Computed values

Compound; Space group; System; Method; ν (Hill average); Polycrystalline P-wave velocity [km s⁻¹]; Transverse sound velocity vt of the polycrystalline aggregate [km s⁻¹]; θD^el [K]; observed
rubidium fluoride; #225; keeping the CsF lattice; PBE; 0.190; 2.404; 1.488; 159.9; "unstrained RbF (NaCl structure, Fm-3m): Poisson's ratio = 0.299 (polycrystal, 298 K, Voigt-Reuss-Hill average of single-crystal constants, from single-crystal elastic constants); unstrained RbF (rock salt, Fm-3m): longitudinal speed of sound = 3.416 km/s (295 K, Hill average of single-crystal constants, ultrasonic pulse), transverse speed of sound = 1.828 km/s (295 K, Hill average of single-crystal constants, ultrasonic pulse); unstrained RbF (rocksalt, Fm-3m): Debye temperature = 221 K (calorimetric, low-temperature limit)"
B1 rubidium bromide; -; -; PBE; 0.275; 2.535; 1.413; 133.5; Poisson's ratio = 0.298 (isotropic average of measured elastic constants), longitudinal speed of sound = 2.585 km/s (rock salt, single crystal, 295 K, Hill average of single-crystal constants, ultrasonic pulse), transverse speed of sound = 1.387 km/s (rock salt, single crystal, 295 K, Hill average of single-crystal constants, ultrasonic pulse), Debye temperature = 135 K (calorimetric)
rock-salt cesium fluoride; #225; -; PBEsol; 0.319; 2.884; 1.489; 167.0; Poisson's ratio = 0.318 (Voigt-Reuss-Hill average of Haussühl's measured elastic constants), Debye temperature = 245 K
rock-salt strontium sulfide; -; -; PBE; 0.228; 5.074; 3.013; 327.6; -
rock-salt barium selenide; #225; pressure: 1 GPa; PBEsol; 0.272; 3.838; 2.148; 218.8; -
WRuSi; F-43m; -; PBEsol; 0.343; 5.756; 2.816; 373.4; -
rock-salt calcium sulfide; #225; pressure: 2 GPa; PBEsol; 0.235; 6.854; 4.032; 477.3; -
cubic cesium cadmium bromide; -; -; PBEsol; 0.303; 3.119; 1.659; 172.1; -